DFT results

At the WC level, Pb₂HfZrS₆ [Pmc2₁] (remark: doubtful: it includes the strain energy of another functional's geometry) shows a ΔH_mix relative to PbZrS₃ (Pnma) and PbHfS₃ (Pnma) of 0.240 meV atom⁻¹.
At the DFT (PBEsol) level, a two-dimensional structure of TlIn₂I₃ shows an ionization energy of 4.97 eV.
At the DFT-LDA level, a two-dimensional structure of WSeTe [P6₃mc] (2 monolayers) (remark: doubtful) shows an electron affinity of 4.93 eV.
According to DFT (PBEsol), the (10-10) surface of hcp Zn [P63/mmc] (13.6 Å film) has a surface formation energy of 0.87 J/m2. Measurements on Zn (P63/mmc) find a mean surface energy of 0.83 J/m² (solid at melting point).
According to PET-OMat-S (machine-learned potential), PtNiSi [P3m1] (remark: without LO-TO splitting) has a highest Γ-point phonon frequency of 364 cm-1.
At the DFT (PBEsol) level, Pd₂SeO [Fmmm] shows a calculated VBM–CBM gap of 0.00 eV.
At the DFT (PBEsol) level, the (11-20) surface of TlSbPBr [R3m] (4.0 Å film) shows an ionization energy of 4.70 eV.
At the DFT (PBE) level, 2H-AlP shows a static dielectric constant ε_0 of 10.5. Measurements on AlP (F-43m) find a static permittivity of 9.8 (300 K).
At the DFT (PBEsol) level, a (1 1 1) slab of CaF2-type CoSi₂ (t_film = 18.4 Å) shows a surface formation energy of 1.75 J/m2.
According to r2SCAN meta-GGA, C14 Laves phase TiFe2 [P63/mmc] (remark: doubtful) has a spin polarization ratio near the Fermi energy of -11.54 % and a largest single-site spin moment (m_max) of 2.561 Bohr magnetons. Experimentally, TiFe2 (P63/mmc) has an ordered moment of 1.4 μB (for Fe, the largest, on the 6h site, at 4 K).
According to DFT-LDA, a two-dimensional structure of ordered HfSe₁.₅S₀.₅ has a formation energy per atom of -1.39 eV/atom.
At the r2SCAN+D3(BJ) level, a two-dimensional structure of WMoS₂Se₂ [Cm] (2 monolayers) shows a direction-averaged hole mass m_h (harmonic mean) of 1.187 m₀.
According to DFT (PBEsol), a (1 1 0) slab of RbAuO [I4/mmm] (t_film = 7.0 Å) has a surface formation energy of 0.20 J/m2.
According to DFT-LDA, Mg₂SiGeO₆ [R3] has a D_calc of 4.501 g cm⁻³, a nearest-neighbor distance averaged over all atoms of 1.840 angstrom, a lattice parameter a of 4.821 angstrom, a lattice parameter c of 13.49 angstrom, a mean bond length at the Si site for 6-fold coordination of 1.800 angstrom and a mean bond length at the Ge site for 6-fold coordination of 1.894 angstrom.
At the SevenNet-0 (machine-learned potential) level, the neutral V_O defect (next to 3 Si) in MgSiO₃ [C2/m] (pure-element reservoirs, 30-atom supercell) shows an E_form of 6.90 eV.
At the r2SCAN+D3(BJ) level, a two-dimensional structure of SnGeBi₄Se₈ [Cm] (number of layers: 1) shows a nearest-neighbor distance averaged over all atoms of 2.816 angstrom, a thickness d from the bottommost to the topmost atom of 10.88 angstrom, a lattice parameter a of 4.084 angstrom and a b of 7.073 angstrom.
According to DFT-LDA, a neutral Ge-on-Si antisite in SnGe6Si [P3m1] (32-atom cell) has a calculated energy gap between occupied and unoccupied states of 0.000 eV.
At the r2SCAN+D3(BJ)-ATM level, the (11-20) surface of Ga2AlP2As [P3m1] (7.9 Å film) shows an ionization energy of 5.61 eV.
At the DFT (PBE) level, Na₃BiO₄ [P2/c] shows a lattice parameter a of 5.952 angstrom, a b of 6.792 angstrom, a lattice parameter c of 5.756 angstrom, a D_calc of 5.193 g cm⁻³, a nearest-neighbor distance averaged over all atoms of 2.221 angstrom and a lattice parameter β (conventional cell) of 110.0 deg. As measured, Na3BiO4 (P2/c) has a = 5.871, b = 6.696 Å (diffraction, on the paper's own axes).
At the DFT (PBEsol) level, Ta₅NbC₃ [Cm] shows a density of electronic states g(E) within roughly 0.4 eV on either side of the Fermi level of 0.315 states/eV per atom.
According to DFT (PBE), a (100) film of TiNbO4 (about 10 Å thick ({110} on the underlying tetragonal axes), with Se for the outermost O) has a workfunction of 5.07 eV.
According to DFT (PBEsol), the Mn_Zn defect (site 3 of 3) in ordered Mg₀.₂₅Zn₀.₇₅O [Cm] (site fraction 1/18) has a lattice parameter a of 11.80 angstrom, a b of 3.254 angstrom, a lattice parameter c of 5.607 angstrom, an average distance from the dopant site to its 4 nearest neighbors of 2.018 angstrom and a change in cell volume per atom of 0.381 %.
According to DFT (PBE), ordered CdS₀.₆Se₀.₄ [R3m] has a V/N of 27.5 Å^3/atom.
At the DFT (PBEsol) level, a (1 0 0) slab of ordered Hf₀.₅Zr₀.₅Al₃ [I4mm] (t_film = 8.0 Å) shows a surface formation energy of 1.87 J/m2.
According to DFT (PBEsol), the (001) surface of BiSb [P2/c] (6.4 Å film) has a surface formation energy of 0.28 J/m2.
According to revTPSS, LaOH [P4/nmm] has a calculated widest band gap in the vicinity of the Fermi level of 2.705 eV and a calculated energy gap between occupied and unoccupied states of 2.705 eV.
At the HSE06 hybrid DFT level, a (0 0 1) slab of rutile-type CaBr₂ (t_film = 4.4 Å) shows an ionization energy of 8.17 eV.
According to vdW-DF-cx, a two-dimensional structure of Hf₂TiS₆ [C2/m] (number of layers: 1) has an ionization energy of 6.29 eV.
At the r2SCAN meta-GGA level, rhombohedral LaOF [R-3m] shows a lattice parameter a of 4.049 angstrom, a lattice parameter c of 20.22 angstrom, a D_calc of 6.036 g cm⁻³, a nearest-neighbor distance averaged over all atoms of 2.466 angstrom and a closest atom–atom distance of 2.408 angstrom. In the lab, it shows a = 4.051, c = 20.213 Å (β). In the lab, LaOF (phase not stated) shows a density of 6.02 g/cm³.
At the DFT-LDA level, In₃P₂As [Imm2] shows a lowest optical-branch frequency at the BZ center (negative for an imaginary mode) of 56.47 cm-1.
At the DFT (PBE) level, HfZrSi₂S₂ [Imma] shows a D_calc of 6.363 g cm⁻³, a nearest-neighbor distance averaged over all atoms of 2.605 angstrom, a lattice parameter a of 5.001 angstrom, a b of 5.002 angstrom, a lattice parameter c of 16.27 angstrom and a mean bond length at the Zr site for 9-fold coordination of 2.750 angstrom.
According to r2SCAN meta-GGA, a (0 1 0) slab of MgZn₂Se₃ [Imm2] (t_film = 18.3 Å) has a calculated lowest direct band-gap energy E_dir of 2.479 eV.